Calculated properties

We ran DFT-LDA on tetragonal ordered YCd0.5Hg0.5 [P4/mmm] and found that its D(E) averaged from about 0.4 eV below to about 0.4 eV above EF is 0.968 states/eV per atom and its energy of mixing ΔE_mix (reference states: YCd and YHg, both in space group Pm-3m) is 1.309 meV/atom.

When tetragonal AuInSb [P4/nmm] is calculated with GGA-PBEsol (remark: doubtful), the D(E) averaged from about 0.2 eV below to about 0.2 eV above EF is 0.350 states/eV per atom.

We ran PET-OMAD-S (machine-learned potential) on Ti2In [I4/mmm] and found that its E_f is -0.18 eV per atom.

We ran GGA-PBE on tetragonal ZrVC2 [P4/mmm] and found that its theoretical VBM–CBM gap is 0.00 eV.

We ran r²SCAN on cubic Mg2FeF6 [Fm-3m] and found that its volumetric mass density is 3.525 g/cm^3, its mean nearest-neighbour (NN) spacing is 2.081 Å, its lattice constant a is 7.439 Å and its average distance from the F site to its first coordination shell is 1.924 Å.

When wurtzite copper monoiodide is calculated with GGA-PBE, the theoretical VBM–CBM gap is 1.11 eV. Measurements on CuI (sphalerite, F-43m) find a band gap of 2.95 eV (298 K, direct).

When wurtzite boron monophosphide is calculated with WC, the theoretical Eg (direct) is 2.724 eV. In the lab, BP (F-43m) shows a smallest direct gap of 4.25 eV (film, photo- and electroreflectance).

We ran HSE06@PBE on aluminium nitride (AlN) (+1.5% uniaxial strain along [11-20]) and found that its theoretical VBM–CBM gap is 5.41 eV. As measured, unstrained AlN (hexagonal, P63mc) has a band gap of 5.9 eV (293 K).